compound; symmetry; case; method; cell volume per atom [Å³ per atom]; experimental value
In2GaAlP4; R3m; at 2 GPa; DFT (PBEsol); 22.2; -
ScAlO3; R3c; -0.8% biaxial strain in the (0001) plane; rigid-ion Morse (force field); 9.9; unstrained ScAlO3 (Pnma): volume 9.30 Å³/atom (293 K, diffraction)
CdSiN2; P-6m2; -; PBE+D3(BJ); 14.3; -
K3W4O12; Im-3m; under 16 GPa pressure; DFT (r2SCAN); 11.7; -
α-Zn3P2; P4_2/nmc; (100) in-plane biaxial strain of +1%; PET-OMAD-S+D3(BJ) (machine-learned potential); 17.5; unstrained Zn3P2 (P42/nmc): volume 18.59 Å³/atom (diffraction)
Cu; Fm-3m; -; DFT (LDA); 11.0; volume 11.81 Å³/atom (diffraction)
Ni3Cu3Sb2; Pmm2; -; DFT (LDA); 12.8; -
rutile (TiO2); -; ε_[001] = -1.2%, uniaxial; GFN1-xTB (tight binding); 9.2; unstrained TiO2 (P42/mnm): volume 10.39 Å³/atom (diffraction)